formula & space group & system & measured & method & remark & result \\
\hline
CsCdCoH6 & P312, no. 149 & at 3 GPa & - & AM05 & - & mean atomic volume 12.5 Å3/atom \\
SrAlO3 & Pm-3m & - & - & HSE06 hybrid DFT & - & mean atomic volume 10.9 Å3/atom \\
Sc2SbSe & R-3m, no. 166 & - & - & WC & doubtful: it includes the strain energy of another functional's geometry & E_form -1.33 eV per atom \\
RuPdP & F-43m, no. 216 & - & - & DFT (PBEsol) & - & frequency of the lowest Γ-point optical mode (negative values denote imaginary frequencies) 242.0 1/cm \\
BaOsFeO6 & P312, no. 149 & - & - & r2SCAN meta-GGA & doubtful: the average over energy may be far from the value at the Fermi level itself, and can even change the other way & DOS within ~0.4 eV of EF 0.387 states/eV per atom; spin polarization near EF -62.67 % \\
CH3GeNO & Pnma, no. 62 & - & a = 8.01, b = 6.67, c = 6.97 Å (single crystal, 178 K, single-crystal X-ray diffraction, on the paper's own axes) & HSE06+D3 & - & lattice parameter a 7.959 Å; b-axis length 6.775 Å; unit-cell parameter c 6.937 Å; theoretical density 2.090 g cm⁻³; mean nearest-neighbour (NN) spacing 1.373 Å; shortest Ge–neighbor distance in the first coordination shell 1.513 Å \\
ScNi5 & P6/mmm, no. 191 & - & - & MACE-MPA-0 (machine-learned potential) & - & E_form -0.28 eV per atom \\
Co3PtNi2 & P2/m, no. 10 & - & - & optB88-vdW+SOC & - & DOS within ~0.2 eV of EF 1.160 states/eV per atom; maximum atom-resolved spin moment 1.707 Bohr magnetons; largest absolute orbital contribution to an atom's magnetic moment 0.076 Bohr magnetons \\
Ga3B3As4Bi2 & P3m1, no. 156 & +3% uniaxial strain along [11-20] & - & r2SCAN meta-GGA & - & ΔE vs. the undeformed cell 7.190 meV atom⁻¹; longitudinal stress in uniaxial tension (+) or compression (−) 3.771 GPa \\
TiSi2-type RuAl2 & - & +2% biaxial strain in the (001) plane & - & optB86b-vdW & - & ΔE vs. the undeformed cell 11.23 meV atom⁻¹; half-trace of the in-plane stress tensor (compression negative) 6.246 GPa \\
In2BiTe & P4/mmm, no. 123 & - & - & PET-OMat-S (machine-learned potential) & - & frequency of the lowest Γ-point optical mode (negative values denote imaginary frequencies) -33.87 1/cm \\
CuAgSn & R-3m, no. 166 & - & - & PET-OMat-S (machine-learned potential) & - & bulk modulus B0 75 GPa \\